Calculations on rutile TiO$_2$ with DFT-PBEsol yield a lattice constant a of 4.585 Å, a cell parameter along the c axis of 2.938 Å, a mass density of 4.295 g/cc, a mean nearest-neighbour distance of 1.941 Å and a shortest nearest-neighbor distance of 1.941 Å. Experimentally, it has a = 4.593 Å (rutile) and a density of 4.2 g/cm³ (rutile).